DFT results

crystal & symmetry & case & functional & remark & result & observed \\
\hline
Bi2O7Te2 & C2/m & - & hybrid DFT (HSE06) & - & calculated minimum vertical gap between the valence and conduction bands 4.15 eV; calculated Eg (with SOC) 3.43 eV; mass density 6.73 g/cm3; formation energy with respect to competing phases 34 meV per atom & - \\
In4SbS8 & F-43m & (100) surface & r2SCAN+rVV10 & - & specific surface energy 0.32 J/m2 & - \\
(211) As4Be2GeSi surface & I-4 & - & DFT (r2SCAN) & - & specific surface energy 1.05 J/m2 & - \\
InAlTe3 & Cc & - & DFT (r2SCAN) & - & mass density 4.97 g/cm3; formation energy with respect to competing phases 3 meV per atom; crystal binding energy relative to isolated atoms 3.07 eV/atom & - \\
CuLaSTe & P2_1/c & - & phonons at Γ and the response to a field (r2SCAN+rVV10) & - & low-frequency dielectric constant used as input to AMSET 21.1; effective polar phonon frequency in energy units 22 meV & - \\
Ce6O12Pa & R-3 & - & DFT (r2SCAN) & the magnetic order is undecided & magnetic moment per atom 0.26 μ_B/atom & - \\
Ca2Mn3O8 & C2/m & - & r2SCAN+U & - & mean atomic volume 11.5 Å³/atom & volume 11.53 Å³/atom (diffraction) \\
β-GaO(OH) & Pmn21 & - & r2SCAN+rVV10 & - & modulus of rigidity 106 GPa; elastic modulus (E) 260 GPa & - \\
HgSb2 & P-3m1 & - & r2SCAN+rVV10 & - & mass density 8.57 g/cm3; formation energy with respect to competing phases 41 meV per atom; crystal binding energy relative to isolated atoms 2.05 eV/atom; DOS at the Fermi level 0.32 per eV per atom & - \\
(001) In2PPt8 surface & P4/mmm & - & DFT (r2SCAN) & - & work function Φ 5.43 eV & - \\
(111) F3HgNa surface & Pnma & - & r2SCAN+rVV10 & perhaps lowered by a distortion & specific surface energy 0.49 J/m2 & - \\
Sr2ScF7 & P21/c & - & HSE06, on the structure from r2SCAN & - & ε∞ (HSE06) 2.27 & - \\